Simulation summary

compound; space group; case; experiment; method; remark; result
WMoS2Se2; -; sheet, +0.8% biaxial strain in its plane; -; DFT (PBEsol); doubtful; electron affinity 3.89 eV
Pd2MnNiO4; P2/m, No. 10; -; -; DFT (PBEsol); -; "DOS within ~0.2 eV of E_F 0.454 states/eV per atom; spin polarisation near the Fermi level -17.23 %; largest local spin magnetic moment μ_spin 2.694 μB"
B1 ZrN; -; +2.25% uniaxial deformation along [001]; -; DFT (PBEsol); -; "DOS within ~0.2 eV of E_F 0.335 states/eV per atom; average Fermi velocity 10.02 10⁵ m/s; energy relative to the unstrained structure 9.136 meV/atom; stress along the uniaxial loading direction (positive for tension) 10.75 GPa"
layered Li2MnO3; C2/m, No. 12; -0.75% uniaxial deformation along [100]; Li2MnO3 (C2/m): ordered moment = 2.29 μB (for Mn, roughly, at 10 K, by neutron diffraction, on a single crystal); RPBE; not the ground state; largest local spin magnetic moment μ_spin 2.653 μB
1T-HfSe2; -; biaxially strained by +0.5% in the (0001) plane; -; PBE+D3(BJ); -; volume per atom 24.4 Å^3/atom
Mg5ZnO6; C2/m, No. 12; -; -; PBE+D3; -; average electron effective mass 0.33 m0
IrO2; P42/mnm; -2.4% uniaxial strain along [100], other dimensions held; -; DFT (PBE); -; "DOS within ~0.2 eV of E_F 0.490 states/eV per atom; energy relative to the unstrained structure 6.574 meV/atom; stress along the uniaxial loading direction (positive for tension) -7.608 GPa"
TaWC; P3m1; -; -; SevenNet-l3i5 (machine-learned potential); -; volume per atom 13.5 Å^3/atom
Mg2Zn2S3Se; P3m1, No. 156; -; -; DFT (r2SCAN); -; calculated lowest direct band-gap energy E_dir 2.446 eV
Ga3AlAs3Sb; Pmm2, No. 25; -; -; GFN1-xTB (tight binding); without LO-TO splitting; highest-frequency Γ mode without LO–TO splitting 349 1/cm
β-AgBiSe2; -; +3.6% axial strain along [11-20] at fixed cross-section; -; DFT (PBEsol); without LO-TO splitting; highest-frequency Γ mode without LO–TO splitting 148 1/cm
LiAlS2; P3m1, No. 156; biaxially strained by +3% in the (0001) plane; -; GW (G0W0@PBE); -; calculated lowest direct band-gap energy E_dir 3.026 eV
zinc-blende ZnS; F-43m; +4.5% shear strain between [110] and [001]; -; MACE-MPA-0 (machine-learned potential); -; lowest optical-branch frequency at the BZ center (negative for an imaginary mode) 245.0 1/cm
TiPdGe; P-62m; -; -; PET-OMat-S (machine-learned potential); -; E_form -0.67 eV atom⁻¹
ScInGa2O6; R3, No. 146; biaxially strained by +1.5% in the (0001) plane; -; MACE-MPA-0 (machine-learned potential); -; "energy relative to the unstrained structure 5.439 meV/atom; ⟨σ_∥⟩ (tension positive) 5.083 GPa"
B2 CsI; -; 8 GPa; -; DFT (r2SCAN); doubtful; hole conductivity effective mass (directional harmonic mean) 0.615 m0
ordered Ge0.5Si0.5O2; C2, No. 5; -1.2% uniaxial deformation along [100]; -; DFT (PBE); -; average electron effective mass 0.64 m0
CoNiAl2; R3m, No. 160; -; -; DFT (PBEsol); doubtful; average nearest-neighbor distance 2.429 Å
ordered MoSe1.5Te0.5; P3m1, No. 156; +2.4% (0001) biaxial strain, out-of-plane dimension fixed; -; SevenNet-0+D3(BJ) (machine-learned potential); -; "energy relative to the unstrained structure 15.24 meV/atom; ⟨σ_∥⟩ (tension positive) 4.537 GPa"
SiSn; Pm-3m; -; -; SevenNet-l3i5 (machine-learned potential); -; ΔE relative to Pmma 315.1 meV/atom
Pd2Si; Fm-3m; +1% biaxial strain in the (001) plane; -; BLYP; -; "DOS within ~0.2 eV of E_F 0.522 states/eV per atom; average Fermi velocity 6.521 10⁵ m/s; energy relative to the unstrained structure -1.824 meV/atom; ⟨σ_∥⟩ (tension positive) -0.777 GPa"
AlW7; P2/m; -; -; EAM (force field); -; "G_VRH 123.2 GPa; VRH-averaged elastic modulus E 316.8 GPa; Hill-averaged Poisson ratio 0.286; aggregate compressional wave velocity V_P 4.938 km/s; transverse acoustic velocity v_T in polycrystalline form 2.703 km/s; elastic Debye temperature θ_D 354.8 K"
WSe3; Pm-3m, No. 221; -; -; PET-MAD-S 1.6 (machine-learned potential); without LO-TO splitting; highest-frequency Γ mode without LO–TO splitting 233 1/cm
AlNbO4; Imm2; +3% biaxial strain in the (001) plane; -; HSE06@PBE; -; calculated bandgap 5.65 eV
ordered Sn0.375Ge0.625; Cm, No. 8; -; -; DFT (r2SCAN); -; "unit-cell parameter a 15.87 Å; unit-cell parameter b 4.233 Å; unit-cell parameter c 7.354 Å; theoretical density 5.450 g/cm³; average nearest-neighbor distance 2.561 Å; conventional unit cell angle β 117.5 degrees"
BP; P6_3/mmc, No. 194; -; BP (F-43m): volume = 11.77 Å³/atom (diffraction); rVV10; -; volume per atom 16.5 Å^3/atom
BaMg2Pb2; P4/nmm, No. 129; biaxially strained by +1.5% in the (001) plane; -; DFT (PBEsol); -; "DOS within ~0.2 eV of E_F 0.292 states/eV per atom; energy relative to the unstrained structure 2.234 meV/atom; ⟨σ_∥⟩ (tension positive) 0.768 GPa"
GaN; -; +1.5% uniaxial deformation along [11-20]; -; GFN1-xTB (tight binding); -; "energy relative to the unstrained structure 1.320 meV/atom; stress along the uniaxial loading direction (positive for tension) 2.169 GPa"
CsKH6PbO6; R3, No. 146; -; -; DFT (r2SCAN); -; "theoretical density 4.426 g/cm³; average nearest-neighbor distance 1.311 Å; unit-cell parameter a 6.971 Å; average distance from the Pb site to its 6 nearest neighbors 2.197 Å"
ZnHgSeTe; R3m; -; -; PBE+D3; -; volume per atom 29.0 Å^3/atom
InB3N4; C2/m; -; -; optB88-vdW; -; calculated bandgap 0.00 eV
V2WTa; Fm-3m, No. 225; -; -; vdW-DF; without LO-TO splitting; highest-frequency Γ mode without LO–TO splitting 258 1/cm